With PET-MAD-S 1.6 (machine-learned potential), we obtain for L12 GaPt3 an atomic volume of 15 Å³/atom. When GaPt3 (P4/mbm) is measured, the volume is 14.76 Å³/atom (diffraction).

Calculations on Cr2VN3 [#155] with SevenNet-l3i5 (machine-learned potential) yield an atomic volume of 8 Å³/atom.

With PET-OMAD-S (machine-learned potential), we obtain for Mo5Ti [#10] an atomic volume of 15 Å³/atom.

Calculations on PtNi [#187] with GGA-PBE yield an atomic volume of 14 Å³/atom.